Computed values

## trigonal Y3As2Bi (P-3m1), +1.6% biaxial strain in the (0001) plane
HSE06 hybrid DFT results
remark: without LO-TO splitting
highest phonon wavenumber at q = 0 (without LO–TO splitting): 203 cm⁻¹

## Mg9CdIn2 (P-3m1)
DFT (PBEsol) results
remark: without LO-TO splitting
highest phonon wavenumber at q = 0 (without LO–TO splitting): 261 cm⁻¹

## tetragonal AlScN2 (P4/nmm), at 1.5 GPa
HSE06 hybrid DFT results
remark: without LO-TO splitting
highest phonon wavenumber at q = 0 (without LO–TO splitting): 819 cm⁻¹

## monoclinic Zr2SSe2Te (Cm)
HSE06+D3(BJ) results
remark: without LO-TO splitting
highest phonon wavenumber at q = 0 (without LO–TO splitting): 315 cm⁻¹

## YTiC (P4/nmm), on the lattice of YTiO
HSE06 hybrid DFT results
remark: without LO-TO splitting
highest phonon wavenumber at q = 0 (without LO–TO splitting): 796 cm⁻¹

## tetragonal BaO2 (I4/mmm), -0.75% uniaxial strain along [110]
r2SCAN meta-GGA results
remark: without LO-TO splitting
highest phonon wavenumber at q = 0 (without LO–TO splitting): 910 cm⁻¹
measured: unstrained BaO2 (I4/mmm): highest zone-centre phonon 843 cm⁻¹ (powder, Raman)

## Cu2HgGeSe2Te2 (Fmm2), +1.6% biaxial strain in the (010) plane, other dimensions held
r2SCAN meta-GGA results
remark: without LO-TO splitting
highest phonon wavenumber at q = 0 (without LO–TO splitting): 230 cm⁻¹

## SrYZn4 (Immm)
DFT (PBEsol) results
remark: without LO-TO splitting
highest phonon wavenumber at q = 0 (without LO–TO splitting): 186 cm⁻¹

## InGa4P3Sb2 (R3m)
DFT (PBEsol) results
remark: without LO-TO splitting
highest phonon wavenumber at q = 0 (without LO–TO splitting): 353 cm⁻¹

## ZrWMo2Si8 (P4/mmm)
HSE06 hybrid DFT results
remark: without LO-TO splitting
highest phonon wavenumber at q = 0 (without LO–TO splitting): 450 cm⁻¹

## trigonal HgLiSBr (P3m1)
DFT-LDA results
remark: without LO-TO splitting
highest phonon wavenumber at q = 0 (without LO–TO splitting): 364 cm⁻¹

## tetragonal In3PdLa (I4mm)
MACE-MPA-0 (machine-learned potential) results
remark: without LO-TO splitting
highest phonon wavenumber at q = 0 (without LO–TO splitting): 186 cm⁻¹

## MnSnS4 (P2/m), +3% shear strain between [010] and [001]
rVV10 results
remark: without LO-TO splitting
highest phonon wavenumber at q = 0 (without LO–TO splitting): 320 cm⁻¹

## orthorhombic ZnCaSrAs2 (Cmc2_1), +1.6% biaxial strain in the (100) plane
DFT (PBEsol) results
remark: without LO-TO splitting
highest phonon wavenumber at q = 0 (without LO–TO splitting): 248 cm⁻¹

## trigonal Al3InN2As2 (P3m1)
PET-MAD-S 1.6 (machine-learned potential) results
remark: without LO-TO splitting
highest phonon wavenumber at q = 0 (without LO–TO splitting): 741 cm⁻¹

## trigonal Ba2SH2 (P-3m1), at 1.5 GPa
DFT (PBEsol) results
remark: without LO-TO splitting
highest phonon wavenumber at q = 0 (without LO–TO splitting): 771 cm⁻¹

## tetragonal ZrHfCO (P4/mmm)
DFT (PBEsol) results
remark: without LO-TO splitting
highest phonon wavenumber at q = 0 (without LO–TO splitting): 553 cm⁻¹

## cubic GaAgMgCa (F-43m)
DFT (PBEsol) results
remark: without LO-TO splitting
highest phonon wavenumber at q = 0 (without LO–TO splitting): 220 cm⁻¹

## cubic Li4Cl3Br (Pm-3m), +1.2% biaxial strain in the (001) plane
WC results
remark: without LO-TO splitting
highest phonon wavenumber at q = 0 (without LO–TO splitting): 334 cm⁻¹

## BaPb3Se4 (Cmmm)
DFT (PBEsol) results
remark: without LO-TO splitting
highest phonon wavenumber at q = 0 (without LO–TO splitting): 151 cm⁻¹

## BaSrIrNiO6 (F-43m)
PET-OMat-S (machine-learned potential) results
remark: without LO-TO splitting
highest phonon wavenumber at q = 0 (without LO–TO splitting): 726 cm⁻¹

## tetragonal magnesium boron nitride (Mg3BN3) (P4/mmm)
r2SCAN meta-GGA results
remark: without LO-TO splitting
highest phonon wavenumber at q = 0 (without LO–TO splitting): 1778 cm⁻¹

## tetragonal CuInAsO4 (I-4)
r2SCAN meta-GGA results
remark: without LO-TO splitting
highest phonon wavenumber at q = 0 (without LO–TO splitting): 744 cm⁻¹

## trigonal Zn2HgCdTe4 (P3m1)
PET-OMAD-S+D3(BJ) (machine-learned potential) results
remark: without LO-TO splitting
highest phonon wavenumber at q = 0 (without LO–TO splitting): 196 cm⁻¹

## KBrCl2 (P63/mmc)
DFT (PBEsol) results
remark: without LO-TO splitting
highest phonon wavenumber at q = 0 (without LO–TO splitting): 309 cm⁻¹

## hexagonal La3Ca (P-6m2)
PET-OMAD-S (machine-learned potential) results
remark: without LO-TO splitting
highest phonon wavenumber at q = 0 (without LO–TO splitting): 121 cm⁻¹

## cubic GaCuYCa (F-43m)
r2SCAN meta-GGA results
remark: without LO-TO splitting
highest phonon wavenumber at q = 0 (without LO–TO splitting): 205 cm⁻¹

## rhombohedral lanthana (La2O3) (R-3)
DFT (PBEsol) results
remark: without LO-TO splitting
highest phonon wavenumber at q = 0 (without LO–TO splitting): 537 cm⁻¹
measured: La2O3 (P-3m1): highest zone-centre phonon 408 cm⁻¹ (single crystal, Raman spectroscopy)

## tetragonal PdCoNb4Ti6 (I4/mmm), +1% biaxial strain in the (110) plane
MACE-MPA-0 (machine-learned potential) results
remark: without LO-TO splitting
highest phonon wavenumber at q = 0 (without LO–TO splitting): 238 cm⁻¹

## rhombohedral AlGaBa2 (R3m)
PET-OMAD-S (machine-learned potential) results
remark: without LO-TO splitting
highest phonon wavenumber at q = 0 (without LO–TO splitting): 286 cm⁻¹

## rhombohedral HgPb3Se3Te (R3m)
MACE-MPA-0 (machine-learned potential) results
remark: without LO-TO splitting
highest phonon wavenumber at q = 0 (without LO–TO splitting): 149 cm⁻¹

## rhombohedral ZnLaPO (R-3m), -1.5% uniaxial strain along [11-20]
HSE06 hybrid DFT results
remark: without LO-TO splitting
highest phonon wavenumber at q = 0 (without LO–TO splitting): 424 cm⁻¹